First-principles data

Compound & Space group & Theory & Result & experiment \\
\hline
Tm$_2$NiGe$_3$ & Fmmm & DFT-PBE & crystallographic density D$_x$ 8.82 g/cc; E$_{compound}$ − E$_{competing}$ phases 35 meV atom⁻¹; electronic density of states at the Fermi level N(E$_F$) 0.43 per eV per atom & - \\
Na$_2$ZrSe$_3$ & C2/m & DFT-HSE06 & mean atomic volume 24.0 Å³/atom & volume 23.81 Å³/atom (diffraction) \\
KAtF$_6$ & Fm$\bar{3}$m & PBE0 & total magnetic moment per atom 0.00 μB/atom & - \\
WB$_4$ & P6$_3$/mmc & DFT-r2SCAN & mean atomic volume 8.3 Å³/atom & - \\
Na$_3$VOS$_3$ & Cmc2$_1$ & DFT-HSE06 & theoretical band gap 2.87 eV & - \\
B2 ZrPd & Pm-3m & DFT-PBE & formation enthalpy -0.59 eV atom⁻¹ & ZrPd (Cm): formation enthalpy -122.6 kJ/mol (high-temperature mixing calorimetry at 1400 K) \\
NaReOCl4 & P1 & r2SCAN+rVV10 & crystallographic density D$_x$ 3.86 g/cc; E$_{compound}$ − E$_{competing}$ phases 92 meV atom⁻¹; cohesion energy 3.82 eV atom⁻¹ & - \\
CrVO$_3$ & R3c & r2SCAN+U & mean atomic volume 9.9 Å³/atom & - \\
TaNi$_3$ & Cmcm & DFT-r2SCAN & mean atomic volume 12.0 Å³/atom & TaNi3 (Pmmn): volume 12.34 Å³/atom (diffraction) \\
Tl3NbSe4 & I-43m & DFT-PBE & formation enthalpy -0.60 eV atom⁻¹ & - \\
LiY$_2$B$_6$ & P4/mbm & DFT-PBE & crystallographic density D$_x$ 4.27 g/cc; E$_{compound}$ − E$_{competing}$ phases 107 meV atom⁻¹; cohesion energy 5.71 eV atom⁻¹; electronic density of states at the Fermi level N(E$_F$) 0.29 per eV per atom & - \\
Ra2PbSn2S5 & Pc & r2SCAN+rVV10 & crystallographic density D$_x$ 5.63 g/cc; E$_{compound}$ − E$_{competing}$ phases 55 meV atom⁻¹; cohesion energy 4.13 eV atom⁻¹ & - \\
CrH$_3$TeO$_6$ & R3 & DFT-r2SCAN & bulk modulus K 88 GPa & - \\
AgRuF6 & P42/mcm & DFT-PBE & total magnetic moment per atom 0.00 μB/atom & - \\
ZrTiNi$_4$Si$_4$ & P4/mmm & DFT-r2SCAN & formation enthalpy -0.74 eV atom⁻¹ & - \\
CeLu$_2$Si$_2$C & P4/mmm & DFT-r2SCAN & formation enthalpy -0.58 eV atom⁻¹ & - \\